According to B3LYP, LaNaO$_2$ (lanthanum sodium oxide) in R-3m (at the lattice parameters of LaCuO$_2$) has a calculated energy gap of 3.4 eV.
According to SevenNet-l3i5 (machine-learned potential), GaScInN$_3$ (gallium scandium indium nitride) in P3m1 has a bulk modulus K of 185 GPa.
At the GGA-PBEsol level, MgScAlO$_4$ (magnesium scandium aluminum oxide) in R3m (pressure: 2 GPa) shows an a-axis length of 3.230 Å, a unit cell dimension c of 24.73 Å, a ρ$_{calc}$ of 3.571 g/cm3, a ⟨d$_{NN}$⟩ of 1.922 Å, a shortest center-to-vertex distance in the Al coordination polyhedron of 1.847 Å and a largest Al–ligand distance in the first coordination shell of 1.865 Å.
According to GGA-PBEsol, cesium strontium chloride in Cm (uniaxial strain ε = +1.5% along [100]) has a strain energy of 0.367 meV per atom and a uniaxial stress (+ tensile, − compressive) of 0.240 GPa.
According to GGA-PBE, Mo3 Re1 S4 Se4 in Pm (ε$_{biax}$ = -1.2% in the (001) plane) has an electronic DOS in a window of about ±0.4 eV centered on the Fermi energy of 0.231 states/eV per atom.
At the WC level, TaNbC (tantalum niobium carbide) in P3m1 shows an electronic DOS in a window of about ±0.2 eV centered on the Fermi energy of 0.299 states/eV per atom and an average Fermi velocity of 3.464 10⁵ m/s.
At the r²SCAN level, NiCu intermetallic in Pm-3m shows an average Fermi velocity of 2.256 10⁵ m/s and a maximum site-projected spin moment of 0.270 Bohr magnetons.
Experimentally, unstrained SrSnO3 (Pnma) has a volume of 13.07 Å³/atom (diffraction). According to TPSS, cubic perovskite strontium tin oxide (uniaxial strain ε = +2% along [111]) has a mean atomic volume of 14 Å3/atom.
According to MACE-MPA-0 (machine-learned potential), GdGa$_2$AlO$_6$ (gadolinium gallium aluminum oxide) in Cm has a bulk modulus K of 123 GPa.
At the GGA-PBEsol level, C1 Si6 in R3m shows a calculated energy gap of 0.0 eV.
According to r²SCAN, Ge5 N8 Sn1 in R-3m (-2.4% equibiaxial strain in (11-20), other strain components zero) has a calculated direct band gap of 2.152 eV.
At the SevenNet-0+D3(BJ) (machine-learned potential) level, Ga$_6$ScInN$_8$ (gallium scandium indium nitride) in R-3m shows a bulk modulus K of 205 GPa.
According to MACE-MPA-0 (machine-learned potential), WMo2CrN4 in P-3m1 has a formation energy of -0.4 eV per atom.
At the GGA-PBE level, CdMnTe$_2$ (cadmium manganese telluride) in R3m (pressure: 1.5 GPa) (remark: doubtful: it includes the strain energy of another functional's geometry) shows a H − H(P3m1) of -3.40 meV per atom.
At the r²SCAN level, C1 Sn2 Te6 in C222 (pressure: 3 GPa) shows a mean atomic volume of 39 Å3/atom.
At the GGA-PBE level, MgZn$_5$O$_6$ (magnesium zinc oxide) in Cm shows a calculated direct band gap of 1.074 eV.